r²SCAN predicts that SnGeSi6O16 (space group No. 12) (remark: doubtful: it includes the strain energy of another functional's geometry) has a formation energy of -2.58 eV per atom.
PET-OMat-S (machine-learned potential) predicts that Mg6SiSn2 (space group Immm) has a formation energy of -0.16 eV per atom.
GGA-PBEsol gives Hf2Zr3TiC2N4 (space group No. 38) (remark: doubtful: it includes the strain energy of another functional's geometry) a formation energy of -1.62 eV per atom.
GGA-PBE predicts that TiBiRu2O6 (space group R3) has a formation energy of -1.35 eV per atom.
revPBE gives HfZrSiGeO8 (space group No. 119) (remark: doubtful: it includes the strain energy of another functional's geometry) a formation energy of -2.61 eV per atom.
GGA-PBE predicts that Sr2TiSnO6 (space group Fm-3m) (remark: doubtful: it includes the strain energy of another functional's geometry) has a formation energy of -2.57 eV per atom.
GGA-PBE predicts that Ni2GaSb (space group Pmn21) (remark: doubtful: it includes the strain energy of another functional's geometry) has a formation energy of -0.16 eV per atom.
PET-OMat-S (machine-learned potential) gives Nb4C4N (space group No. 8) a formation energy of -0.24 eV per atom.
GGA-PBEsol gives Pb6Se2STe3 (space group Cm) a formation energy of -0.45 eV per atom.
PET-MAD-S 1.6+D3(BJ) (machine-learned potential) gives Ga2Te2ClI (space group No. 10) a formation energy of -0.75 eV per atom.
PBEsol+SOC gives Zr2Ti3MoN6 (space group No. 8) (remark: doubtful: it includes the strain energy of another functional's geometry) a formation energy of -1.64 eV per atom.
GGA-PBE gives Hg2STe (space group No. 160) a formation energy of -0.13 eV per atom.
SevenNet-l3i5 (machine-learned potential) predicts that Mg4SO3 (space group No. 221) has a formation energy of -2.10 eV per atom.
SevenNet-l3i5+D3(BJ) (machine-learned potential) predicts that Ge3SiO8 (space group No. 12) has a formation energy of -1.96 eV per atom.
LDA gives Sr3CrN3 (space group No. 176) (remark: doubtful: it includes the strain energy of another functional's geometry) a formation energy of -1.10 eV per atom.
SevenNet-l3i5 (machine-learned potential) predicts that LaCu2InO4 (space group No. 12) has a formation energy of -1.70 eV per atom.
r2SCAN+rVV10 predicts that Sn3Si5 (space group No. 215) (remark: doubtful: it includes the strain energy of another functional's geometry) has a formation energy of 0.14 eV per atom.
GGA-PBEsol gives InBP2 (space group No. 160) a formation energy of 0.15 eV per atom.
LDA predicts that Ni2GeSi (space group No. 26) has a formation energy of -0.48 eV per atom.
PET-OMat-S (machine-learned potential) gives Na3SbSe2S2 (space group No. 42) a formation energy of -0.76 eV per atom.
LDA gives HfGa2-type TiAl2 a formation energy of -0.46 eV per atom.
LDA predicts that a sheet of BiSbSeTe2 (space group R3m) (1 layer) (remark: doubtful: it includes the strain energy of another functional's geometry) has a formation energy of -0.16 eV per atom.
GGA-PBEsol gives Th3Ge2 (space group No. 127) a formation energy of -0.73 eV per atom.
GGA-PBE predicts that MgSn2Zn3S3Se3 (space group No. 157) has a formation energy of -0.59 eV per atom.
GGA-PBE predicts that Bi2ZnS4 (space group No. 122) has a formation energy of -0.42 eV per atom.
GGA-PBEsol predicts that CsNa3O2 (space group C2/m) has a formation energy of -1.13 eV per atom.
GGA-PBEsol predicts that Rb2CdI4 (space group No. 139) has a formation energy of -1.25 eV per atom.
MACE-MPA-0 (machine-learned potential) predicts that Ta4Fe4BiSb3 (space group No. 215) has a formation energy of -0.06 eV per atom.
GGA-PBEsol gives Na2TaNbO6 (space group No. 146) a formation energy of -2.73 eV per atom.
SevenNet-0+D3(BJ) (machine-learned potential) predicts that ZrTiO4 (space group No. 12) has a formation energy of -3.22 eV per atom. In the lab, ZrTiO4 (alloy, Pbcn) shows a formation enthalpy of -2024 kJ/mol (298 K, oxide-melt solution calorimetry).
PET-OMAD-S+D3(BJ) (machine-learned potential) predicts that Al4AsSb3 (space group No. 215) has a formation energy of -0.10 eV per atom.
GGA-PBE predicts that VHfS4 (space group No. 10) (remark: doubtful: it includes the strain energy of another functional's geometry) has a formation energy of -1.22 eV per atom.